Simulation summary

h-BN, -1.6% uniaxial strain along [1-100] / rev-vdW-DF2 (remark: without LO-TO splitting) / highest Γ-point phonon frequency: 1391 cm^-1 [lab value: unstrained BN (hexagonal, AA' stacking, P63/mmc): highest zone-centre phonon = 1366 cm⁻¹ (Raman spectroscopy)]